DFT results

Ti6TeS [Amm2] (Amm2 order with 0% unlike pairs) was studied in DFT-r2SCAN, where its volume equals 17 Å³ per atom.
HfTi2N3 [C2/m] (+1% biaxial strain in the (010) plane) was studied in DFT (LDA), where its computed band gap equals 0.0 eV.
Within r2SCAN0, orthorhombic HgSrGeSe4 [Ama2] (under 3 GPa) is found to have a computed band gap of 2.8 eV. As measured, HgSrGeSe4 (Ama2) at ambient pressure has a band gap of 2.42 eV (powder).
orthorhombic barium gold phosphide BaAu2P4 [Fddd] (under 4 GPa) was studied in PET-OMAD-S (machine-learned potential), where its volume equals 20 Å³ per atom. In experiments on BaAu2P4 (Fddd) at ambient pressure, the volume is 22.54 Å³/atom (293 K, diffraction).
CsHF2 [P63/mmc] was studied in HSE06+BSE, where its binding energy of the lowest direct exciton equals 2.150 eV, its energy of the lowest bright exciton equals 6.239 eV and its refractive index at 589 nm with excitons equals 1.413.
Within DFT-PBEsol, MgTaIr2 [P4/mmm] is found to have a density of states within about 0.2 eV of the Fermi level of 0.688 states/eV per atom and a mean Fermi velocity of 4.195 10⁵ m/s.
monoclinic C28H22O2S4 [P21/c] (under 1 GPa) was studied in HSE06+D3(BJ), where its computed smallest direct gap equals 1.869 eV.
Within GFN1-xTB (tight binding), trigonal Mo3S3Se2Te [P3m1] (remark: doubtful: it relaxed to a cell whose proportions differ from the given one's by over 8%) is found to have a hole mass (harmonic mean over directions) of 0.894 m_e, a shear modulus (Hill average) of 32.62 GPa, a Young's modulus (Hill average) of 81.54 GPa, an elastic constant C11 of 143.0 GPa and an elastic constant C12 of 21.80 GPa.
Within DFT-HSE06, cubic La-Au-Bi compound La3Au3Bi4 [I-43d] (under 2 GPa) is found to have a volume of 27 Å³ per atom.
Within DFT-r2SCAN, triclinic W2Sc2BC2 [P1] is found to have a longest distance from C to its first shell of neighbours of 2.364 Å.
monoclinic CH7N7O4 [Pc] (biaxial ε_∥ = -2%, (001) plane) was studied in PET-OMAD-S+D3(BJ) (machine-learned potential), where its volume equals 9 Å³ per atom. When unstrained CH7N7O4 (Pc) is measured, the volume is 9.59 Å³/atom (293 K, diffraction).
monoclinic AlGaBP3 [Cm] was studied in DFT (LDA), where its mean electron mass equals 0.34 electron masses.
Within MACE-MPA-0 (machine-learned potential), GdMnTiSn2 [I-4m2] (remark: not the ground state) is found to have an elastic constant C44 of 36.93 GPa and a Poisson's ratio (Hill average) of 0.323.
BiSbO4 [Cmmm] was studied in DFT-HSE06, where its computed band gap equals 2.0 eV.
HfSnPtS6 [P-31c] was studied in revPBE0, where its computed band gap equals 3.0 eV.
Within DFT-HSE06, trigonal ordered Mg0.5Cd0.5Se [P-3m1] is found to have a computed smallest direct gap of 1.661 eV.
Within r2SCAN+rVV10, rhombohedral sodium iron bismuth oxide NaFeBi2O6 [R3] is found to have a net moment of 0.5 μB per atom.
trigonal Au2C2N2TeSe [P3m1] was studied in DFT-PBEsol, where its computed band gap equals 0.0 eV.
tetragonal Al4InN4As [I-4] was studied in DFT-r2SCAN, where its energy of formation equals -1.0 eV per atom.
orthorhombic Ta-W-Ir-Co compound TaWIr3Co3 [Amm2] (under 5 GPa) was studied in DFT-PBEsol, where its net moment equals 0.0 μB per atom.
cubic Ru-Ir compound RuIr3 [Pm-3m] was studied in DFT-PBEsol, where its density of states within about 0.2 eV of the Fermi level equals 0.940 states/eV per atom and its mean Fermi velocity equals 6.663 10⁵ m/s.
monoclinic strontium tin hydride Sr2SnH8 [C2/m] (biaxial ε_∥ = +1%, (001) plane) was studied in DFT-PBEsol, where its energy relative to the unstrained cell equals 0.267 meV/atom and its mean in-plane stress, positive in tension equals 0.584 GPa.
tetragonal sodium iron sulfide NaFeS2 [I-42d] was studied in DFT-HSE06, where its net moment equals 0.0 μB per atom.
BaSrAl4Te4Se4 [C222] was studied in DFT-r2SCAN, where its volume equals 32 Å³ per atom.
Within MACE-MPA-0 (machine-learned potential), Pb4BeS4Te [I4/m] (remark: without LO-TO splitting) is found to have a top optical phonon of 241 cm⁻¹.
BaPb2Te3 [P-3m1] (+1% biaxial strain in the (0001) plane) was studied in DFT (LDA), where its hole mass (harmonic mean over directions) equals 0.325 m_e and its median energy of the optical transitions equals 2.690 eV.
Within PET-MAD-S 1.6 (machine-learned potential), orthorhombic La-Rh-Zn compound La4RhZn3 [Pmm2] (remark: doubtful: it relaxed to a cell whose proportions differ from the given one's by over 8%; without LO-TO splitting) is found to have a top optical phonon of 156 cm⁻¹.
tetragonal Mo-Ni compound Mo8Ni [I4/mmm] (at the lattice parameters of V8Ni) was studied in DFT-r2SCAN, where its computed band gap equals 0.0 eV.
Within WC, SnTe [Pm-3m] (at 2 GPa) is found to have a volume of 27 Å³ per atom. When SnTe (Fm-3m) at ambient pressure is measured, the volume is 31.11 Å³/atom (diffraction).
rhombohedral potassium indium selenide KInSe2 [R-3m] was studied in PBEsol+D3(BJ), where its mean electron mass equals 0.14 electron masses.
Within DFT-PBEsol, orthorhombic zirconium chromium boride ZrCr2B4 [Immm] is found to have a volume of 9 Å³ per atom.
Within DFT-HSE06, Cd3GeTe4 [Pm-3m] is found to have a bulk modulus of 53 GPa.